With rVV10, we obtain for Ca₄Al₆WO₁₆ (space group I4̄3m) a single-crystal elastic constant C33 of 106 GPa, a single-crystal elastic constant C44 of 50.9 GPa and a single-crystal elastic constant C66 of 50.9 GPa.
With r2SCAN0, we obtain for perovskite KMgF3 (space group Pm-3m) (remark: of the electrons alone, at long wavelengths) a refractive index n of 1.40 and a linear birefringence of 0.000. Measurements on KMgF3 (Pm-3m) find a refractive index of 1.404 (at 632.8 nm).
With r2SCAN+rVV10, we obtain for α-KYbW₂O₈ an a-axis length of 10.549 angstrom, a b of 10.220 angstrom, a cell parameter along the c axis of 7.455 angstrom and a unit cell parameter beta of 130.61 degrees.
Calculations on hexagonal FeGe (space group P6/mmm) with B3LYP yield an a-axis length of 5.137 angstrom and a cell parameter along the c axis of 4.277 angstrom. Experimentally, it has a = 4.995, c = 4.053 Å (hexagonal B35 (CoSn-type) kagome, undistorted 1x1x1, single crystal, 300 K, single-crystal X-ray diffraction).
Calculations on perovskite KCoF3 (space group Pm-3m) (on the r2SCAN+U structure) with r2SCAN+U with independent particles and G0W0's gap, at 589 nm yield a refractive index n of 1.49 and a linear birefringence of 0.00206. As measured, it has a refractive index of 1.475 (at 589 nm).
With B3LYP, we obtain for RbBO₂ (space group R3̄c) a ΔHf of -2.48 eV/atom. In the lab, it shows a formation enthalpy of -971 kJ/mol (298 K).
With vdW-DF2, we obtain for scacchite (MnCl2) (space group R-3m) (remark: in its own antiferromagnetic order) a magnetic moment of 0.00 μB per atom.
Calculations on ErSi₂ (space group P6/mmm) with OFR2 yield a mean atomic volume of 18.3 Å³/atom.
Calculations on chalcopyrite MgSiP₂ (space group I4̄2d) with DFT (r2SCAN) yield an a-axis length of 5.725 angstrom and a cell parameter along the c axis of 10.178 angstrom. Measurements on MgSiP2 (I-42d) find a = 5.721, c = 10.095 Å (diffraction).
Calculations on KAg₂SbS₄ (space group I4̄2m) with vdW-DF3-opt2 yield a calculated band-gap energy of 0.07 eV.
Calculations on YInO3 (space group P63cm) with RPBE yield a mean atomic volume of 14.7 Å³/atom. Experimentally, YInO3 (P63cm) has a volume of 13.86 Å³/atom (diffraction).
Calculations on Nb₅Si₃ (space group I4/mcm) with DFT (PBE) yield a mean atomic volume of 16.2 Å³/atom. Measurements on it find a volume of 16.03 Å³/atom (diffraction).
Calculations on Cu3Mg(OH)6Cl2 (space group P-3m1) with optB88-vdW yield a longitudinal sound speed cl of 5.00 km s⁻¹, a transverse sound speed cT of 2.81 km s⁻¹ and a Debye temp. of 416 K.
With hybrid DFT (HSE06), we obtain for cubic GaV₄S₈ an a-axis length of 9.848 angstrom. Experimentally, it has a = 9.665 Å (295 K, synchrotron powder X-ray diffraction).
Calculations on CsSbS₂ (space group P2₁/c) with hybrid DFT (HSE06) yield a calculated band-gap energy of 2.62 eV.
Calculations on delta-NbN with r2SCAN+D3 yield an a-axis length of 4.395 angstrom. In the lab, it shows a = 4.388 Å (fcc).